LuTlSe2 (space group R-3m, No. 166)
functional: PBEsol+SOC
calculated minimum direct band gap: 1.554 eV

rock-salt CaO (space group Fm-3m)
functional: DFT-PBE
calculated minimum direct band gap: 4.026 eV
measured: smallest direct gap 6.88 eV (NaCl type, single crystal, 2 K, direct gap at X point)

LiScS2 (space group R-3m, No. 166), +1.5% uniaxial strain parallel to [1-100]
functional: PBE0
calculated minimum direct band gap: 4.286 eV

B3 AlSb, external pressure of 4 GPa
functional: DFT (r2SCAN)
calculated minimum direct band gap: 2.614 eV
measured: AlSb (F-43m) at ambient pressure: smallest direct gap 2.3 eV

InGaAlP3 (space group P3m1, No. 156), +2.4% uniaxial strain parallel to [0001]
functional: GW (G₀W₀@PBE)
calculated minimum direct band gap: 1.754 eV

YGaN2 (space group P-4m2)
functional: GW (G₀W₀@PBEsol)
calculated minimum direct band gap: 2.640 eV

ordered Cd0.5Zn0.5S0.5Se0.5 (space group P3m1, No. 156)
functional: DFT-PBEsol
calculated minimum direct band gap: 0.575 eV
measured: Cd0.5Zn0.5S0.5Se0.5 (wurtzite, P63mc): band gap 2.43 eV (film, 300 K, optical transmission)

GaAl2N3 (space group P3m1)
functional: GW (G₀W₀@PBE)
calculated minimum direct band gap: 4.404 eV
measured: GaAl2N3 (alloy, P63mc): band gap 4.87 eV (film, optical transmittance and reflectance)

CaF2 (space group Fm-3m)
functional: PBE+D3
calculated minimum direct band gap: 7.445 eV
measured: smallest direct gap 12.1 eV (far-UV reflectance)

Cs3Bi (space group Fm-3m, No. 225)
functional: DFT (LDA)
calculated minimum direct band gap: 0.975 eV

Li2CuSb (space group F-43m, No. 216), -1% uniaxial strain parallel to [111]
functional: PBE0
calculated minimum direct band gap: 2.270 eV

zinc blende ZnS, under biaxial strain of +2% in the (001) plane
functional: HSE06@PBE
calculated minimum direct band gap: 3.211 eV
measured: unstrained ZnS (β, zincblende, F-43m): band gap 3.84 eV